Calculations on the (001) surface of triclinic IrGe₄As₃ in P1 with r²SCAN+rVV10 (remark: may be polar) yield a surface energy of 1.21 J/m2.
With r²SCAN, we obtain for β-YF3-type LuF₃ a net spin moment of 0.00 μB per atom.
Calculations on monoclinic Ta₂Te₃ (tantalum telluride) in C2/m with rev-vdW-DF2 yield a calculated density of 9.43 g/cm³, an energy relative to competing phases of -9 meV/atom and a density of states at the Fermi level of 0.48 per eV per atom.
With r²SCAN+rVV10, we obtain for orthorhombic Rb₂CaSe₂ (rubidium calcium selenide) in Ibam a net spin moment of 0.00 μB per atom.
With HSE06, we obtain for Ag2Si2O5 in I4/mcm a computed band gap of 2.97 eV.
Calculations on orthorhombic VMoO₅ (vanadium molybdenum oxide) in Pnma with r²SCAN yield a ΔH_f of -2.28 eV per atom.
Calculations on Cd4ZnS5 in R3m with r²SCAN+rVV10 yield a calculated density of 4.70 g/cm³, an energy relative to competing phases of 24 meV/atom and a cohesive energy (E_coh) of 3.04 eV per atom.
Calculations on GeTe2 in P3m1 with r²SCAN+D4 yield a net spin moment of 0.00 μB per atom.
With r²SCAN, we obtain for the (112̄) surface of monoclinic AgAuSe (silver gold selenide) in C2/m a surface energy of 0.33 J/m2.
As measured, MoO3 (orthorhombic alpha-MoO3, Pnma) has a smallest direct gap of 3.2 eV (nanostructure, diffuse reflectance spectroscopy). Calculations on cubic MoO₃ (molybdenum oxide) in I23 with r²SCAN yield a computed E_g (direct) of 1.89 eV.
With r²SCAN+rVV10, we obtain for the (100) surface of monoclinic PtRh₂S₄ (platinum rhodium sulfide) in C2/m a surface energy of 0.56 J/m2.
With r²SCAN, we obtain for Sc3AsS3 in P41 a net spin moment of 0.00 μB per atom.
With r²SCAN, we obtain for the (001) surface of Ti2MnCu2Zn2 in I4/mmm a workfunction of 4.09 eV.
Calculations on monoclinic Ag₂MgGeO₄ in Pc with HSE06 yield a computed E_g (direct) of 2.31 eV and a computed energy gap including spin-orbit interaction of 2.11 eV.
Calculations on hexagonal BiBO₃ in P6₃ with r²SCAN yield a ΔH_f of -1.95 eV per atom.
Calculations on the (011̄5) surface of rhombohedral ordered Sr₀.₂₅Ca₀.₇₅Zr₄C₃N₂ in R3̄m with r²SCAN (remark: on the Ca2Zr8C6N3 side of (01−15), with the saddle 0.34 eV below the gas) yield a r2SCAN NH₃(g) dissociative chemisorption barrier of 0.00 eV.
Calculations on orthorhombic ScSCl in Pmmn with vdW-DF3-opt2 yield a mean atomic volume of 22.7 Å^3/atom.
With r²SCAN+rVV10, we obtain for monoclinic Tl₂HgCdInTa₃O₁₄ in C2/m a mean atomic volume of 12.9 Å^3/atom.
Calculations on a neutral O monovacancy in tetragonal Pb₂HfO₆ (lead hafnium oxide) in P4₂/mnm with r²SCAN yield a total magnetic moment change ΔM upon vacancy formation of 0.00 μB.
With HSE06, we obtain for monoclinic AgAlGe₂Se₄ in P2₁/c a computed band gap of 2.20 eV.
With HSE06, we obtain for hexagonal Ca₃SnO (calcium tin oxide) in P6₃/mmc a computed E_g (direct) of 0.80 eV and a calculated density of 3.70 g/cm³.
Calculations on tetragonal Mn-Ir-Ga compound Mn₄Ir₆Ga₃ in I4/mmm with r²SCAN yield a net spin moment of 0.00 μB per atom.
Calculations on the (0001) surface of rhombohedral CsRhGeSe₂S₂ in R3 with r²SCAN yield a surface energy of 0.07 J/m2.
With r²SCAN, we obtain for CsYScThTe2 in P4mm a shear modulus G of 26 GPa and a tensile modulus of 64 GPa.
With r²SCAN+rVV10, we obtain for the (100) surface of cubic Tb₆YTe₈ (terbium yttrium telluride) in Fm3̄m a surface energy of 0.59 J/m2.
With r²SCAN, we obtain for trigonal NiCuAs₂ (nickel copper arsenide) in P3̄m1 a ΔH_f of -0.15 eV per atom.
With r²SCAN, we obtain for MgNiGeO4 in Imma a shear modulus G of 99 GPa and a tensile modulus of 253 GPa.
With r²SCAN0, we obtain for monoclinic Ba₃₁TmO₃₁N in C2/m (remark: 4f levels left out) a computed band gap of 2.67 eV.
Calculations on rhombohedral Os₃IrGaSi₃ (osmium iridium gallium silicide) in R3 with r²SCAN+rVV10 yield a net spin moment of 0.00 μB per atom.
Calculations on monoclinic MgCuGaSn₃As₆ in P2₁ with r²SCAN+rVV10 yield a shear modulus G of 23 GPa and a tensile modulus of 61 GPa.
Calculations on BaY2ZnO5 in Pnma with HSE06 yield a computed band gap of 4.71 eV.
Calculations on the (0001) surface of hexagonal Hf₇B₁₀N₂ in P6̄m2 with r²SCAN yield a surface energy of 3.07 J/m2.